Simulation summary

1. (100) FeAl surface (P4/mmm, tetragonal): r²SCAN γ_surf 2.28 J/m2
2. (0001) Ba2SnB6S12 surface (R-3, rhombohedral): DD-RSH-CAM, with the vacuum from r2SCAN ionisation energy of the most stable surface (DD-RSH-CAM) 5.64 eV, depth of the DD-RSH-CAM conduction band minimum below the vacuum level 2.80 eV
3. Ba6Sr4V6O25 (P1), (001) surface: r²SCAN γ_surf 0.60 J/m2
4. BaSc22C17 (P-1, triclinic): r²SCAN calculated Eg^dir 0.35 eV
5. TiInB (P-6m2, hexagonal): r²SCAN atomic volume 15.1 Å^3/atom
6. Ca6Nb21C26 (Fm-3m, cubic): r²SCAN formation energy from the elements -0.43 eV/atom
7. ordered NiGe0.75Si0.25 (P21/m, monoclinic): r²SCAN shear modulus G 75 GPa, elastic modulus (E) 195 GPa
8. ThRu4Si6 (I-42m): HSE calculated band gap Eg 0.36 eV
9. ZnB12C2 (Imma, orthorhombic): HSE calculated band gap Eg 1.77 eV
10. MgInSbTe (Pmn21, orthorhombic): r²SCAN atomic volume 34.6 Å^3/atom
11. Pt3Ge (R-3, rhombohedral): r²SCAN shear modulus G 46 GPa, elastic modulus (E) 129 GPa
12. (001) La2Hf3N6 surface (C2/m, monoclinic): r²SCAN γ_surf 1.04 J/m2
13. AuTaN2 (R-3m, rhombohedral): HSE calculated band gap Eg 0.82 eV
14. Ba2Sc3Sn2O2 (I4/mmm), (116) surface: r²SCAN work function φ 3.09 eV
15. CuP2O6 (C2/c, monoclinic): r2SCAN+U+rVV10 atomic volume 11.6 Å^3/atom; vs observed: volume 11.86 Å³/atom (diffraction)
16. Li2WO4 (I-42d): r²SCAN shear modulus G 24 GPa, elastic modulus (E) 61 GPa
17. Nb2Mo4PdHg5C4 (P-3m1, trigonal): r²SCAN net magnetic moment μ 0.00 μ_B/atom
18. (101) orthorhombic CsSnBr3 surface (Pnma, orthorhombic): r2SCAN+rVV10 γ_surf 0.20 J/m2
19. ordered Sr0.5Ca0.5O (P4/mmm, tetragonal): HSE calculated Eg^dir 4.94 eV
20. KNdTe2 (R-3m, rhombohedral): r2SCAN+rVV10 atomic volume 36.9 Å^3/atom; vs observed: volume 36.97 Å³/atom (diffraction)
21. (100) Sc3Ga5O12 surface (P21/m, monoclinic): r²SCAN IP 6.69 eV
22. LiBiF6 (R-3, rhombohedral): HSE06+D3 calculated Eg^dir 5.50 eV, calculated SOC-corrected band gap 5.50 eV, mass per unit volume 5.19 g/cc, ΔE vs. competing phases -100 meV per atom
23. KNa3Sr2Te2I4 (C2/m, monoclinic): r2SCAN+rVV10 calculated band gap Eg 3.15 eV
24. (001) Au7Hg surface (I4/mmm, tetragonal): r²SCAN γ_surf 0.82 J/m2